Compound & Space group & System & Method & Remark & Result & experiment \\
\hline
(010) ordered Ta$_{0.25}$Nb$_{0.75}$O$_2$ surface & Cmmm & t$_{film}$ = 10.5 Å & DFT (PBE) & - & average DOS within approximately ±0.2 eV of the Fermi level 0.464 states/eV per atom & - \\
TiRhCoAl & P4mm & (110) surface, 8.5 Å film & revPBE & doubtful & average DOS within approximately ±0.2 eV of the Fermi level 0.347 states/eV per atom & - \\
CuNi3Sn2 & - & (001) film, about 13 Å thick ({001} on the underlying tetragonal axes), with Si for the outermost Sn & DFT-LDA & - & average DOS within approximately ±0.2 eV of the Fermi level 0.537 states/eV per atom & - \\
V2CB & - & (110) film, about 8 Å thick ({100} on the underlying cubic axes) & DFT-LDA & - & average DOS within approximately ±0.2 eV of the Fermi level 0.437 states/eV per atom & - \\
(010) NbW$_2$SiGe$_5$ surface & Cm & t$_{film}$ = 7.0 Å & DFT (PBEsol) & - & average DOS within approximately ±0.2 eV of the Fermi level 0.731 states/eV per atom & - \\
(100) LaNi$_2$P$_2$ surface & I4/mmm & t$_{film}$ = 5.9 Å & DFT (r2SCAN) & - & average DOS within approximately ±0.2 eV of the Fermi level 0.799 states/eV per atom & - \\
CoPt$_2$Cu & Pmmm & - & DFT (r2SCAN) & - & average DOS within approximately ±0.2 eV of the Fermi level 0.578 states/eV per atom; mean magnitude of the group velocity on the Fermi surface 5.069 10⁵ m/s; spin polarization around the Fermi energy -43.70 %; maximum spin magnetic moment on a single atom 2.213 Bohr magnetons & - \\
Pt2SSe2Te & Cm & - & DFT (r2SCAN) & - & average DOS within approximately ±0.2 eV of the Fermi level 0.209 states/eV per atom & - \\
(001) FeNi$_2$ surface & P2/m & t$_{film}$ = 12.1 Å & optB88-vdW & - & average DOS within approximately ±0.2 eV of the Fermi level 0.999 states/eV per atom; spin polarization around the Fermi energy -68.02 %; maximum spin magnetic moment on a single atom 2.854 Bohr magnetons & - \\
(001) Ru$_2$Al$_3$ surface & I4/mmm & t$_{film}$ = 14.3 Å & LDA (VWN) & doubtful & average DOS within approximately ±0.2 eV of the Fermi level 0.210 states/eV per atom & - \\
CoNi$_3$Si$_4$ & - & slab cut parallel to the (100) plane, ~8 Å thick, indexed on the ordered crystal's axes, outermost Si replaced by Sn & DFT-LDA & - & average DOS within approximately ±0.2 eV of the Fermi level 0.391 states/eV per atom & - \\
(001) tetragonal tungsten disilicide surface & - & t$_{film}$ = 15.7 Å & PW91 & - & average DOS within approximately ±0.2 eV of the Fermi level 0.354 states/eV per atom & - \\
(001) Zr$_3$CN$_2$ surface & Immm & t$_{film}$ = 4.9 Å & DFT (PBEsol) & - & average DOS within approximately ±0.2 eV of the Fermi level 0.332 states/eV per atom & - \\
umangite (Cu$_3$Se$_2$) & - & - & DFT (PBEsol) & - & average DOS within approximately ±0.2 eV of the Fermi level 0.847 states/eV per atom & - \\
(11$\bar{2}$0) ScCu$_2$N$_2$I surface & P$\bar{6}$m2 & t$_{film}$ = 6.5 Å & DFT (r2SCAN) & - & average DOS within approximately ±0.2 eV of the Fermi level 0.666 states/eV per atom & - \\
CoNiAl2 & P21 & (100) surface, 9.1 Å film & DFT (PBE) & - & average DOS within approximately ±0.2 eV of the Fermi level 0.594 states/eV per atom & - \\
(11$\bar{2}$0) FePtNi$_2$ surface & P$\bar{6}$m2 & t$_{film}$ = 6.6 Å & DFT (PBE) & - & average DOS within approximately ±0.2 eV of the Fermi level 1.118 states/eV per atom; spin polarization around the Fermi energy -55.30 %; maximum spin magnetic moment on a single atom 3.025 Bohr magnetons & - \\
(110) ScVSi$_4$ surface & F222 & t$_{film}$ = 4.2 Å & DFT (PBE) & - & average DOS within approximately ±0.2 eV of the Fermi level 0.593 states/eV per atom & - \\
VAu4 & I4/m & - & rSCAN & - & average DOS within approximately ±0.2 eV of the Fermi level 0.599 states/eV per atom; spin polarization around the Fermi energy 50.30 %; maximum spin magnetic moment on a single atom 2.098 Bohr magnetons & ordered moment = 1 μB (for V, pulsed-field magnetization) \\
(110) CsCl-type cobalt monosilicide surface & Pm$\bar{3}$m & t$_{film}$ = 7.8 Å & DFT-LDA & - & average DOS within approximately ±0.2 eV of the Fermi level 0.757 states/eV per atom; maximum spin magnetic moment on a single atom 0.002 Bohr magnetons & - \\
TaSiC2 & P3m1 & - & DFT (PBE) & - & average DOS within approximately ±0.2 eV of the Fermi level 0.492 states/eV per atom; mean magnitude of the group velocity on the Fermi surface 3.259 10⁵ m/s; arithmetic mean of the Voigt and Reuss shear moduli 100.9 GPa; polycrystalline Young's modulus (Hill) 258.7 GPa; elastic tensor component C$_{11}$ 364.8 GPa; elastic tensor component C$_{12}$ 114.2 GPa & - \\
(10$\bar{1}$0) Hf$_3$CN$_2$ surface & P6$_3$22 & t$_{film}$ = 14.2 Å & DFT (PBEsol) & - & average DOS within approximately ±0.2 eV of the Fermi level 0.425 states/eV per atom & - \\
rock-salt TaC & Fm-3m & (110) surface, 4.8 Å film & DFT (PBE) & - & average DOS within approximately ±0.2 eV of the Fermi level 0.669 states/eV per atom & - \\
(110) SrAg$_2$ surface & Imma & t$_{film}$ = 6.2 Å & DFT (PBE) & - & average DOS within approximately ±0.2 eV of the Fermi level 0.414 states/eV per atom & - \\
NbMnB2 & Amm2 & (010) surface, 6.4 Å film & DFT (PBE) & - & average DOS within approximately ±0.2 eV of the Fermi level 0.634 states/eV per atom; spin polarization around the Fermi energy -20.88 %; maximum spin magnetic moment on a single atom 3.081 Bohr magnetons & - \\
(111) Be$_3$Mn surface & Pm$\bar{3}$m & t$_{film}$ = 11.2 Å & DFT (r2SCAN) & - & average DOS within approximately ±0.2 eV of the Fermi level 0.379 states/eV per atom; spin polarization around the Fermi energy -5.82 %; maximum spin magnetic moment on a single atom 2.143 Bohr magnetons & - \\
ZrTiSe2Te2 & Pm & - & DFT-LDA & - & average DOS within approximately ±0.2 eV of the Fermi level 0.317 states/eV per atom & - \\
rock-salt HfN & Fm-3m & (001) surface, 13.5 Å film & DFT (r2SCAN) & - & average DOS within approximately ±0.2 eV of the Fermi level 0.257 states/eV per atom & - \\
(11$\bar{2}$0) NiZnInSb surface & P3m1 & t$_{film}$ = 6.4 Å & DFT-LDA & - & average DOS within approximately ±0.2 eV of the Fermi level 0.686 states/eV per atom & - \\
LaZrBr$_2$ & R3m & two-dimensional crystal, 1 layer thick & vdW-DF-C09 & - & average DOS within approximately ±0.2 eV of the Fermi level 1.154 states/eV per atom & - \\
C49 titanium disilicide & Cmcm & - & DFT (PBE) & - & average DOS within approximately ±0.2 eV of the Fermi level 0.260 states/eV per atom & - \\
YAgSi & P-62m & (10-10) surface, 12.0 Å film & DFT (PBEsol) & doubtful & average DOS within approximately ±0.2 eV of the Fermi level 0.275 states/eV per atom & - \\